DFT results

intermetallic LaPtGa2Al in Imm2, #44 was studied in r2SCAN+SOC, where its calculated bandgap equals 0.00 eV. A thin (001)-oriented layer of Ni5GeAs2 (about 11 Å thick (on the ordered crystal's own axes), with Bi for the outermost As) was studied in HSE12s+SOC, where its calculated bandgap equals 0.00 eV. Within hybrid DFT (HSE06), Y2Te3 (yttrium telluride) in Fddd, #70 is found to have a calculated bandgap of 1.26 eV. A sheet of GaSF in Pnnm (3 layers) was studied in HISS, where its calculated bandgap equals 5.44 eV. Within BEEF-vdW, La6As2SbP3 in C2/m, #12 is found to have a calculated bandgap of 0.00 eV. The (11-20) surface of HfTaVC2 in R3m (9.3 Å film) was studied in HSE03, where its calculated bandgap equals 0.00 eV. A (100) film of Ta6Ru5Rh (about 12 Å thick ({110} on the underlying tetragonal axes), with Co for the outermost Ru) was studied in HSE03, where its calculated bandgap equals 0.00 eV. Within WC, intermetallic HfPd4Zn5 in P4/mmm, #123 is found to have a calculated bandgap of 0.00 eV. A (10-10)-oriented surface of intermetallic HfNiAuAl in P-3m1, #164 (3.7 Å film) was studied in hybrid DFT (HSE06), where its calculated bandgap equals 0.00 eV. A (110)-oriented surface of BaSrSi (barium strontium silicide) in F-43m, #216 (10.9 Å film) was studied in N12-SX, where its calculated bandgap equals 0.51 eV. Within rev-vdW-DF2, ordered Ba0.5Ca0.5B2F8 in C2/m, #12 is found to have a calculated bandgap of 7.70 eV. A (010)-oriented surface of SnO (tin oxide) in P212121, #19 (13.6 Å film) was studied in DFT (PBEsol), where its calculated bandgap equals 1.23 eV. As measured, bulk SnO (P4/nmm) has a band gap of 0.7 eV. The (11-20) surface of In2TeSe in R-3m (4.2 Å film) was studied in hybrid DFT (HSE06), where its calculated bandgap equals 0.00 eV. A (101)-oriented surface of intermetallic Ga6Sn in P4/nbm, #125 (9.4 Å film) was studied in WC, where its calculated bandgap equals 0.00 eV. intermetallic PtIn2 in I4/mcm, #140 was studied in HSEsol+SOC, where its calculated bandgap equals 0.00 eV. Al2Ga2SeTe5 in P1 was studied in DFT (LDA) (remark: doubtful: the gap is so narrow that the bands may be crossed or inverted), where its calculated bandgap equals 0.06 eV. Within hybrid DFT (HSE06), TiMoGe2Si2 in F222, #22 is found to have a calculated bandgap of 0.00 eV. A (110)-oriented surface of Zr2Ni2GeSb in I-42d, #122 (6.3 Å film) was studied in hybrid DFT (HSE06), where its calculated bandgap equals 0.00 eV. intermetallic W5Mo7 in C2/m, #12 was studied in HSE12, where its calculated bandgap equals 0.00 eV. Within DFT (r2SCAN), Fe6SiGe2 in P-62m, #189 is found to have a calculated bandgap of 0.00 eV. Within hybrid DFT (HSE06), a (010)-oriented surface of Hf3BSe3 in P21/m, #11 (5.3 Å film) is found to have a calculated bandgap of 0.00 eV. Within DFT (r2SCAN), Sn3Sb2As in I4/mmm, #139 is found to have a calculated bandgap of 0.00 eV. LaPrAg2O5 (lanthanum praseodymium silver oxide) in Cm, #8 was studied in hybrid DFT (HSE06), where its calculated bandgap equals 0.00 eV. MgTaGe in P4/nmm was studied in r2SCAN+SOC, where its calculated bandgap equals 0.00 eV.